Within r²SCAN and r²SCAN+rVV10, ZnCdTeSe in R3m is found to have a total (electronic + ionic) dielectric constant of 11.4.
ThP2S6 in P4_2/m was studied in r²SCAN and r²SCAN+rVV10, where its total (electronic + ionic) dielectric constant equals 8.0.
Within r²SCAN+U and HSE06, VBaF5 in C2/c is found to have a total (electronic + ionic) dielectric constant of 6.5.
Within DFT-r2SCAN, Bi5CuS8 in C2 is found to have a total (electronic + ionic) dielectric constant of 96.5.
ZrS3 in P2_1/m was studied in r²SCAN and r²SCAN+rVV10, where its total (electronic + ionic) dielectric constant equals 10.2.
ZnHgSe2 in Pna2_1 was studied in r²SCAN and r²SCAN+rVV10, where its total (electronic + ionic) dielectric constant equals 14.5.
AuAgF5 in P-1 was studied in r²SCAN and HSE06, where its total (electronic + ionic) dielectric constant equals 5.5.
Ba5Ga4Se10 in Fmm2 was studied in r²SCAN and r²SCAN+rVV10, where its total (electronic + ionic) dielectric constant equals 15.4.
Within r²SCAN and r²SCAN+rVV10, α-Cs2CdI4 in P21/m is found to have a total (electronic + ionic) dielectric constant of 8.2.
Within r²SCAN+U and HSE06, FeCa2TeO6 in P-1 is found to have a total (electronic + ionic) dielectric constant of 15.7.
KPb2C2O6F in P6_3/mmc was studied in r²SCAN and r²SCAN+rVV10, where its total (electronic + ionic) dielectric constant equals 30.5.
MoMgO4 in P2/c was studied in DFT-r2SCAN, where its total (electronic + ionic) dielectric constant equals 12.5. Experimentally, MoMgO4 (C2/m) has a static permittivity of 7 (polycrystal, microwave measurement).
V3Ca2O8 in P6_3 was studied in r²SCAN+U and HSE06, where its total (electronic + ionic) dielectric constant equals 39.4.
Ta2VF12 in P-1 was studied in r²SCAN+U+rVV10 and HSE06, where its total (electronic + ionic) dielectric constant equals 5.0.
Within r²SCAN and r²SCAN+rVV10, SnAu2F8 in P-1 is found to have a total (electronic + ionic) dielectric constant of 6.6.
Within DFT-r2SCAN, Al3YCaO7 in Cmm2 (remark: has imaginary modes) is found to have a total (electronic + ionic) dielectric constant of 11.7.
FeCl2 in C2/m was studied in r²SCAN+U+rVV10 and HSE06, where its total (electronic + ionic) dielectric constant equals 6.2.
WLa2BaO7 in P2_1/c was studied in DFT-r2SCAN, where its total (electronic + ionic) dielectric constant equals 28.4.
Pb2SiS4 in P21/c was studied in DFT-r2SCAN, where its total (electronic + ionic) dielectric constant equals 31.6.
AgYSe2 in P2_12_12_1 was studied in DFT-r2SCAN, where its total (electronic + ionic) dielectric constant equals 16.2.
Within DFT-r2SCAN, NaHF2 in Pnnm is found to have a total (electronic + ionic) dielectric constant of 5.0.
Ca8PtN4 in F-43m was studied in DFT-r2SCAN, where its total (electronic + ionic) dielectric constant equals 19.2.
ReK2H9 in P-62m was studied in DFT-r2SCAN, where its total (electronic + ionic) dielectric constant equals 6.9.
La2Mn2O3Se2 in I4/mmm was studied in r²SCAN and PBEsol+U, where its total (electronic + ionic) dielectric constant equals 27.4.
Within r²SCAN and HSE06, AlCr5Se8 in F-43m is found to have a total (electronic + ionic) dielectric constant of 14.1.
MgIn2HfO6 in R3 was studied in DFT-r2SCAN, where its total (electronic + ionic) dielectric constant equals 13.6.
PtBi2CaO6 in R3 was studied in DFT-r2SCAN, where its total (electronic + ionic) dielectric constant equals 52.1.
PdLi2O2 in Immm was studied in DFT-r2SCAN, where its total (electronic + ionic) dielectric constant equals 10.5.
Within DFT-r2SCAN, InNb3P6O24 in R3 is found to have a total (electronic + ionic) dielectric constant of 10.8.
Ca2Li2Si5O13 in P-1 was studied in DFT-r2SCAN, where its total (electronic + ionic) dielectric constant equals 7.1.
Within DFT-r2SCAN, GaSc3O6 in R-3 is found to have a total (electronic + ionic) dielectric constant of 13.9.
Ga2Si2O7 in P2_1/c was studied in DFT-r2SCAN, where its total (electronic + ionic) dielectric constant equals 8.1.